First-principles data

SnSi2Ge3 [Imm2], (010) surface, 12.3 Å film, hydrogen-capped by HSE06@PBE -> theoretical band-gap energy 1.2 eV
Cd1 Cu1 Mg2 O8 Zn4 [Pm, monoclinic] by PBE+U+D3(BJ) -> theoretical band-gap energy 0.8 eV
Ga1 In2 P3(100) [I4̄m2, tetragonal], 8.1 Å thick film by HSE06@PBE -> theoretical band-gap energy 1.9 eV
Hf1 Pt1 Si2(100) [Pmn2₁, orthorhombic], 8.2 Å thick film by AM05 -> theoretical band-gap energy 0.0 eV
wurtzite AlAs(112̄0), 4.0 Å thick film by RPBE -> theoretical band-gap energy 2.1 eV; vs experiment: bulk AlAs (F-43m): band gap = 2.16 eV
rhombohedral NaNbO₃ [R3c, rhombohedral] by HSE06@PBE -> theoretical band-gap energy 4.6 eV; vs experiment: NaNbO3 (perovskite, Pbcm): band gap = 3.3 eV
Mg1 O12 Si2 Sn2 Zn3 [R3, rhombohedral] by RPBE -> theoretical band-gap energy 2.8 eV
Cu1 I1 [P3m1, trigonal], freestanding sheet, 3-layer by DFT-LDA -> theoretical band-gap energy 1.6 eV; vs experiment: bulk Cu1 I1 (sphalerite, F-43m): band gap = 2.95 eV (298 K, direct)